Computed values

Within MGGAC, cubic cesium silver scandium bromide (Cs2AgScBr6) [Fm-3m, no. 225] is found to have a theoretical bandgap energy of 3.6 eV.
trigonal ordered K1.5Na0.5Mo0.5W0.5O4 [P3m1, no. 156] was studied in DFT (PBEsol), where its theoretical bandgap energy equals 4.6 eV.
Within mBEEF, pyrite-type PtSb2 [Pa-3] (-2.25% biaxial strain in the (001) plane) is found to have a theoretical bandgap energy of 0.0 eV. When unstrained PtSb2 (Pa-3) is measured, the band gap is 0.11 eV (single crystal, thermal gap, from intrinsic region 120-300 K, resistivity vs temperature).
Within HSE06 hybrid DFT, 15R-silicon carbide is found to have a theoretical bandgap energy of 2.9 eV. Experimentally, it has a band gap of 3.0 eV (15R, indirect).
Within HSE06 hybrid DFT, monoclinic tin titanium oxide (SnTiO3) [P2_1/m, no. 11] is found to have a theoretical bandgap energy of 3.1 eV. Experiment gives SnTiO3 (R-3) a band gap of 1.82 eV (powder, diffuse reflectance).
Within HSE06 hybrid DFT, monoclinic ordered Sn0.5Si0.5PbO4 [C2/m, no. 12] is found to have a theoretical bandgap energy of 1.3 eV.
Within TM, rhombohedral B3AlAsSb3 [R3m, no. 160] (using the B3AlPSb3 cell parameters) is found to have a theoretical bandgap energy of 0.0 eV.
MgScAu2 [Fm-3m] was studied in HSE12, where its theoretical bandgap energy equals 0.0 eV.
orthorhombic CuCN2 (copper(II) carbodiimide) [Cmcm, no. 63] was studied in HSE06 hybrid DFT (remark: doubtful: it relaxed to a cell whose proportions differ from the given one's by over 8%), where its theoretical bandgap energy equals 0.0 eV.
CaZrGeO5 [C2/c] was studied in r2SCAN+SOC, where its theoretical bandgap energy equals 4.5 eV.
rhombohedral Y2In2BN5 [R-3m, no. 166] was studied in HSE06 hybrid DFT, where its theoretical bandgap energy equals 1.7 eV.
zincblende aluminium phosphide [F-43m, no. 216] was studied in DFT (PBEsol), where its theoretical bandgap energy equals 1.5 eV. Experimentally, it has a band gap of 2.5 eV (sphalerite, 298 K).